DFT results

Q: What does hybrid DFT (HSE06) give for PtSnO4 [Cmmm]?
A: The computed band gap is 1.44 eV.

Q: What does hybrid DFT (HSE06) give for OF₂ (oxygen difluoride) [Imm2]?
A: The computed band gap is 5.03 eV.

Task: estimate the r2SCAN+U result for Cr1 Li1 Ni1 O8 P2 [Cm].
Answer: computed band gap 2.87 eV

Q: What does hybrid DFT (HSE06) give for S1 Se5 [C2]?
A: The computed band gap is 2.09 eV.

Measurements on BAs (zincblende, F-43m) find a band gap of 1.82 eV.
Q: What does hybrid DFT (HSE06) give for BAs (boron arsenide) [P4₂/mnm]?
A: The computed band gap is 1.34 eV.

Q: What does r2SCAN+rVV10 give for Li2CdSi [P63/mmc]?
A: The computed band gap is 0.00 eV.

Q: What does hybrid DFT (HSE06) give for Po1 Sn5 Te4 [I4mm] (remark: without spin-orbit coupling)?
A: The computed band gap is 0.39 eV.

Q: What does r2SCAN+rVV10 give for Ca1 Li1 Pd1 Sb1 [F4̄3m]?
A: The computed band gap is 0.00 eV.

Measurements on TlInS2 (layered, C2/c) find a band gap of 2.28 eV (fundamental absorption edge).
Task: estimate the hybrid DFT (HSE06) result for thallium indium disulfide-III [P6₃/mmc].
Answer: computed band gap 0.97 eV

Task: estimate the DFT (r2SCAN) result for S2 Sc3 Si1 [Immm].
Answer: computed band gap 0.00 eV

Q: What does DD-r2SCANH with spin-orbit coupling give for Ba1 N4 Si1 W1 [P6₃]?
A: The computed band gap is 4.37 eV.

Task: estimate the r2SCANh result for tetragonal barium tungstate.
Answer: computed band gap 6.17 eV